With DFT-r2SCAN, we obtain for the (111) facet of Pr3Tm2Ru2 in C2/c a work function φ of 2.6 eV.
With DFT-r2SCAN, we obtain for interstitial H (H_i) in NiCo3As4Te4 in R3 (remark: in a cell of 12 atoms) an Eb of one added H atom of -0.57 eV and a volume change on inserting one H atom of 9.1 Å3.
With DFT-r2SCAN, we obtain for TcPt4 in I4/m a bulk modulus of 272 GPa.
With DFT-HSE06, we obtain for Gd2SiO5 (gadolinium orthosilicate) in P21/c a calculated min. direct gap of 6.60 eV. Experiment gives Gd2SiO5 (P21/c) a band gap of 5.95 eV.
With r²SCANh, we obtain for ZnUHf22O24N16 in Pm a net spin moment of 0.0 Bohr magnetons per atom.
With DFT-HSE06, we obtain for PaBO4 in I41/a a calculated min. direct gap of 3.95 eV and a calculated E_gap with SO coupling of 3.71 eV.
With r²SCAN+rVV10, we obtain for the (11-1) facet of LiZn10GaGe8Se16S12 in C2 a surface energy γ of 0.6 J/m2.
Calculations on K4LiIrSn9 in I4mm with r²SCAN+rVV10 yield an E_form of -0.3 eV/atom.